Simulation summary

t-hafnia
functional: PBEsol
remark: doubtful: two programs disagree under PBEsol
total (electronic + ionic) dielectric constant: 82
experiment: HfO2 (phase not stated): static permittivity 25 (298 K)

gallium orthophosphate [I-4]
functional: PBEsol
total (electronic + ionic) dielectric constant: 5
experiment: GaPO4 (P3121): static permittivity 6.6 (single crystal, along c, 293 K, dielectric measurement at 50 kHz)

ZrSiC2 [P63mc], +1% biaxial strain in the (0001) plane
functional: PBEsol
remark: doubtful
total (electronic + ionic) dielectric constant: 20

YScInN3 (yttrium scandium indium nitride) [P3m1], +1.5% shear strain between [11-20] and [1-100]
functional: PBE
total (electronic + ionic) dielectric constant: 51

alpha-lithium nitride, -1% biaxial strain in the (0001) plane
functional: r2SCAN
total (electronic + ionic) dielectric constant: 10
experiment: unstrained Li3N (P6/mmm): static permittivity 10.5 (in the basal plane, infrared reflectivity)

InAl5P6 [Pmm2]
functional: PBEsol
remark: doubtful
total (electronic + ionic) dielectric constant: 11

ordered Sn0.5Ge0.5O2 [Cmmm]
functional: PBE
remark: doubtful
total (electronic + ionic) dielectric constant: 15

Al3PAsSb [P3m1]
functional: PBE
remark: doubtful
total (electronic + ionic) dielectric constant: 12